DFT results

At the GGA-PBEsol level, KLiSe (P-6m2) shows an atomic volume of 25 Å³ per atom. Experimentally, KLiSe (P4/nmm) has a volume of 24.62 Å³/atom (diffraction).
At the r²SCAN+SOC level, TaNbMo₈ (Cmmm, #65) (under biaxial strain of +2% in the (001) plane, other dimensions fixed) (remark: doubtful) shows a density of states within about 0.2 eV of the Fermi energy of 0.455 states/eV per atom.
According to PBEsol+D3(BJ), Al5P4Sb (I-4m2) has a directional harmonic mean hole mass ⟨1/mh*⟩⁻¹ of 0.369 m_e.
According to B3PW91, GaAl₂As₃ (C222, #21) (same cell size and shape as GaAl₂P₃) has a computed min. direct gap of 2.352 eV.
At the r2SCAN meta-GGA level, MoP₂ (Fd3̄m, #227) shows a density ρ of 1.889 g/cc, an average nearest-neighbor distance ⟨dNN⟩ of 2.242 angstrom, a cell length a of 10.36 angstrom and an average P-site bond length (2 nearest neighbors) of 2.242 angstrom.
According to rVV10, Ti3STe5 (P3m1) has a density ρ of 5.623 g/cc, an average nearest-neighbor distance ⟨dNN⟩ of 2.722 angstrom, a cell length a of 3.743 angstrom, a unit-cell parameter c of 19.81 angstrom and a mean radius of the first coordination shell around the titanium site of 2.723 angstrom.
At the SCAN level, half-Heusler HfPtGe (F4̄3m, #216) shows a directional harmonic mean hole mass ⟨1/mh*⟩⁻¹ of 0.323 m_e.
According to GGA-PBEsol, ScVO₄ (P2/c, #13) (-0.8% strain applied along the [010] axis) has a strain energy of 0.269 meV per atom and a uniaxial stress σ (positive in tension) of -1.064 GPa.
At the AK13 level, RbK₅P₂ (P3m1, #156) (+0.75% (0001) biaxial strain) shows a computed energy band gap of 3.7 eV.
At the r2SCAN meta-GGA level, SrCa3Ag8 (Cm) shows a density ρ of 6.264 g/cc, an average nearest-neighbor distance ⟨dNN⟩ of 2.908 angstrom, a cell length a of 9.440 angstrom, a lattice parameter b of 7.379 angstrom, a unit-cell parameter c of 9.406 angstrom and an interaxial angle β in the conventional cell of 120.0 °.
At the DFT-LDA level, BiTaO₄ (Cmc2₁, #36) shows a computed min. direct gap of 3.040 eV. Measurements on BiTaO4 (P-1) find a band gap of 2.77 eV (powder, UV-visible diffuse reflectance).
At the PET-OMat-S (machine-learned potential) level, Mg₃BeSTe₃ (R3m, #160) shows a minimum optical phonon frequency ω_min at the Γ point (imaginary modes negative) of 57.47 cm-1.
According to HSE06+D3(BJ), AlGa3O4F4 (P3m1) has an atomic volume of 11 Å³ per atom.
According to r2SCAN meta-GGA, Y₂Sc₂InN₅ (Immm, #71) has a directional harmonic mean hole mass ⟨1/mh*⟩⁻¹ of 0.444 m_e.
According to r2SCAN meta-GGA, Nb₂Cr₃Mo (R3̄m, #166) (-0.5% (0001) biaxial strain) has a cell length a of 4.936 angstrom, a unit-cell parameter c of 12.43 angstrom, a density ρ of 8.319 g/cc, an average nearest-neighbor distance ⟨dNN⟩ of 2.619 angstrom, a shortest center-to-vertex distance in the Nb coordination polyhedron of 2.900 angstrom and a longest center-to-vertex distance in the Nb coordination polyhedron of 3.053 angstrom.
At the HSE06 hybrid DFT level, BaSrLa₄Cd₂O₁₀ (I422, #97) shows a computed energy band gap of 4.4 eV.